{"compound": "CaAg2SnS4", "space_group": "I-42m", "system": "S_Sn^0 center, relative to the pure elements, supercell of 32 atoms", "method": "MACE-MPA-0 (machine-learned potential)", "defect formation enthalpy ΔH_f [eV]": 3.23}
{"compound": "MnPtGe", "space_group": "P-6m2", "system": "(11-20)-oriented surface, 6.4 Å thick film", "method": "HSE", "mean density of states in a window of roughly ±0.2 eV centred on E_F [states/eV per atom]": 0.336, "spin polarization around the Fermi energy [%]": 14.96, "maximum atom-resolved spin moment [μ_B]": 4.346}
{"compound": "Ta3Mo", "space_group": "Fm-3m", "system": "Mo_Ta^0 center (next to 4 Mo and 4 Ta), 32-atom supercell, Ta-rich conditions", "method": "MS0", "defect formation enthalpy ΔH_f [eV]": 0.11}
{"compound": "SrHOI", "space_group": "Pnma", "system": "(110) surface, 9.2 Å film", "method": "HSE", "calculated energy band gap [eV]": 4.44}
{"compound": "Co2AuCuN", "space_group": "P4/mmm", "method": "GGA-PBEsol", "calculated energy band gap [eV]": 0.00}
{"compound": "HfAuIn", "space_group": "P-6m2", "system": "Ge substituting for In, 1 in 12", "method": "HISS", "remark": "doubtful", "mean density of states in a window of roughly ±0.4 eV centred on E_F [states/eV per atom]": 0.317}
{"compound": "V3PdCu", "space_group": "I4mm", "system": "(110) surface, 8.5 Å film", "method": "r²SCAN+SOC", "mean density of states in a window of roughly ±0.2 eV centred on E_F [states/eV per atom]": 0.949}
{"compound": "LaPd2GaGe", "space_group": "P4/nmm", "system": "(100)-oriented surface, 4.3 Å thick film", "method": "r²SCAN", "E_surf [J m-2]": 1.19}
{"compound": "rutile GeO2", "method": "r²SCAN", "cell parameter a [Å]": 4.411, "unit-cell parameter c [Å]": 2.870, "experiment": "a = 4.396 Å (298 K, X-ray powder diffraction)"}
{"compound": "TaNbV2O10", "space_group": "P1", "system": "Va_V^0 center (5-fold site), 28-atom supercell", "method": "DD-RSH-CAM", "remark": "doubtful", "calculated maximum bandgap in the neighbourhood of the Fermi energy [eV]": 4.256, "calculated energy of the lowest unoccupied state relative to the highest occupied state [eV]": 4.256, "net magnetic moment of the simulation cell (spin only) [μ_B]": 1, "maximum atom-resolved spin moment [μ_B]": 0.886}
{"compound": "Mn3Fe4", "space_group": "C2/m", "method": "r²SCAN", "remark": "doubtful", "enthalpy of formation [eV/atom]": 0.13}
{"compound": "Ag2TeS", "space_group": "Cmc21", "system": "(110)-oriented surface, 4.1 Å thick film", "method": "HSE", "ionization potential [eV]": 5.83}
{"compound": "PdSe6Cl2", "space_group": "P21/c", "system": "Sb_Se center (site 1 of 3), on 1 of 24 sublattice sites", "method": "TASK", "net magnetic moment of the simulation cell (spin only) [μ_B]": 1.012, "maximum atom-resolved spin moment [μ_B]": 0.386}
{"compound": "AsP", "space_group": "P21/m", "system": "sheet, 1 layer", "method": "r²SCAN+D3(BJ)", "calculated minimum direct band gap [eV]": 1.945, "experiment": "bulk P0.5As0.5 (alloy, Cmce): band gap 0.26 eV (absorption edge from polarised infrared reflection)"}
{"compound": "rhombohedral BaBiO3", "space_group": "R-3", "system": "Au substituting for Bi (site 2 of 2), 1 in 6", "method": "GGA-PBEsol", "calculated energy of the lowest unoccupied state relative to the highest occupied state [eV]": 0.428}
{"compound": "Ni3Zn4", "space_group": "P63/m", "system": "C_i^0 center, 28-atom supercell", "method": "GGA-PBEsol", "mean density of states in a window of roughly ±0.4 eV centred on E_F [states/eV per atom]": 0.480}
{"compound": "YScN2", "space_group": "I41/amd", "system": "(001) surface, 9.3 Å film", "method": "GGA-PBEsol", "ionization potential [eV]": 3.27}
{"compound": "AuSn3Sb", "space_group": "P21/c", "system": "(001)-oriented surface, 5.9 Å thick film", "method": "PET-OMAD-S (machine-learned potential)", "E_surf [J m-2]": 0.36}
{"compound": "TaNi3", "space_group": "P63/mmc", "system": "(10-10)-oriented surface, 8.8 Å thick film", "method": "optB86b-vdW", "remark": "doubtful: it includes the strain energy of another functional's geometry", "E_surf [J m-2]": 2.68}
{"compound": "Li3SbNi2O6", "space_group": "C2/m", "system": "(010)-oriented surface, 8.9 Å thick film", "method": "mTASK", "net magnetization [μB/atom]": 0.33}
{"compound": "Y2CF2", "space_group": "P-3m1", "system": "(11-20)-oriented surface, 10.9 Å thick film", "method": "HSE", "E_vac − E_CBM [eV]": 1.54}
{"compound": "Co2NiAgAl4", "space_group": "C2/m", "system": "Fe_Co center, on 1 of 8 sublattice sites", "method": "r²SCAN", "substitution energy [eV]": -0.27}
{"compound": "Zr2Ni2GaSb", "space_group": "I-42d", "method": "MACE-MPA-0 (machine-learned potential)", "elastic stiffness constant C44 [GPa]": 67.04, "Poisson's ratio from the Hill-averaged bulk and shear moduli": 0.283, "aggregate compressional wave velocity V_P [km s⁻¹]": 5.584, "transverse sound velocity v_t of the polycrystalline aggregate [km s⁻¹]": 3.072, "elastic-constant Debye temperature T_D [K]": 387.0}
{"compound": "MgCuSb", "space_group": "Pnma", "system": "Mn_Cu center, on 1 of 8 sublattice sites", "method": "r²SCAN", "cell parameter a [Å]": 7.354, "unit-cell parameter b [Å]": 4.272, "unit-cell parameter c [Å]": 7.554, "average distance from the impurity site to the 9 nearest atoms [Å]": 2.841, "volume change per atom [%]": 1.292}